Calculated properties

At the r2SCAN, harmonic level, Mg2Ge (Pnma) (element: Ge) shows a lowest optical phonon at Γ (negative if imaginary) by r2SCAN of 50 cm⁻¹, a highest phonon at Γ without the LO shift by r2SCAN of 303 cm⁻¹, a lowest phonon among the waves that double the cell (negative if imaginary) by r2SCAN of 35 cm⁻¹, a most imaginary phonon (negative, or 0 if there is none) by r2SCAN of 0 cm⁻¹, a top of the phonon spectrum by r2SCAN of 303 cm⁻¹ and a mean phonon frequency by r2SCAN of 178 cm⁻¹. At the DFT-r2SCAN level, Li2BaMg2Ge2 (R-3m) shows a highest vibration at Γ, without the longitudinal shift of 385 cm⁻¹, a lowest optical vibration of 63 cm⁻¹ and a frequency of Ba in step with its own copies of 70 cm⁻¹. At the DFT-r2SCAN level, PtCu4Zn2 (Immm) shows a volume of 12.6 Å³/atom. At the G0W0@r2SCAN (with r2SCAN's spin-orbit coupling added) level, Rb2SnAs2 (Ibam) shows a calculated least direct gap by G0W0 with spin-orbit coupling of 2.20 eV and a calculated excess of the least direct gap over the band gap by G0W0 with spin-orbit coupling of 0.26 eV. According to DFT-r2SCAN, NiSi2P3 (I-4m2) has a density of 3.33 g/cm³, an energy above competing phases of 88 meV/atom, a cohesive energy of 4.26 eV/atom and a states at Fermi level of 0.24 per eV per atom. At the DFT-r2SCAN level, MgV2CN2 (P-3m1) shows a shear modulus of 191 GPa and a Young's modulus of 461 GPa. At the DD-r2SCANH with spin-orbit coupling level, SrTeO3 (Ama2) shows an excess of the least direct gap over the band gap by DD-r2SCANH of 0.02 eV. According to r2SCAN+rVV10, AgAlTe2 (P-4m2) has a net moment of 0.00 μB/atom. At the DFT-PBEsol level, KAgSb (P63/mmc) shows a volume of 31.9 Å³/atom. At the DFT-r2SCAN level, Y3Sc2In3 (P63/mcm) shows a density of 5.42 g/cm³, an energy above competing phases of 17 meV/atom, a cohesive energy of 3.98 eV/atom and a states at Fermi level of 0.74 per eV per atom. At the PBE against the same mixture level, LiSn2 (P4/mmm) (compare: mixture) shows an energy in PBE above the mixture of its competing phases of 10 meV per atom. At the DFT-r2SCAN level, Mg4Al3Ge4 (C2/m) shows a volume of 18.6 Å³/atom. At the DD-RSH-CAM with spin-orbit coupling level, AgGaTeSe (Pna21) shows a calculated band gap of 1.72 eV. According to r2SCAN+rVV10, Ba2CaI3Cl3 (P31m) has a largest coupling of a longitudinal thickness vibration of 3.2 %, a largest longitudinal piezoelectric strain coefficient of 6.7 pC/N, a largest longitudinal piezoelectric stress coefficient of 0.31 C/m², a largest longitudinal piezoelectric voltage coefficient of 84.0 mV m/N, a hydrostatic piezoelectric coefficient of 11.9 pC/N and a largest piezoelectric shear coefficient of 10.1 pC/N. At the PBEsol, quasi-harmonic to first order level, SrCdBi2 (I4/mmm) shows a mean linear thermal expansion at 300 K by PBEsol of 19.5 10⁻⁶/K and a mean Grüneisen parameter at 300 K by PBEsol of 1.40. According to DFT-r2SCAN, Li2Hf(CN2)3 (R-3c) has a net moment of 0.00 μB/atom. At the phonons alone in r2SCAN, at 300 K level, HfCu2Be3 (P6/mmm) shows a mean free path of electrons at 300 K in r2SCAN of 9.3 nm. According to r2SCAN+rVV10, LaAgSiS4 (Ama2) has a calculated band gap of 1.95 eV. Experiment gives it a band gap of 2.62 eV (powder, diffuse reflectance). According to r2SCAN+rVV10, GeTe (Cmc21) has an energy of formation of -0.01 eV/atom. Experimentally, GeTe (R3m) has a formation enthalpy of -32.64 kJ/mol (298 K). At the PBEsol with the coupling to phonons level, MgAl2 (Immm) shows a Sommerfeld coefficient γ of 4.29 mJ/(mol K²). According to r2SCAN+rVV10, K3HTe (Pm-3m) has an energy of formation of -0.88 eV/atom. At the DFT-r2SCAN level, RaSeO4 (I41/a) shows an energy of formation of -1.81 eV/atom. According to DFT-r2SCAN, ZrPt2Zn (Fm-3m) has a volume of 16.6 Å³/atom. At the DFT-r2SCAN level, SrCd2Ge2 (I4/mmm) shows a share of sunlight that a flat surface absorbs of 49 %, a plasmonic quality −ε1/ε2 at 633 nm of 0.00, a reflectance at 633 nm of 50 % and a transmittance of daylight through a film 10 nm thick of 25 %.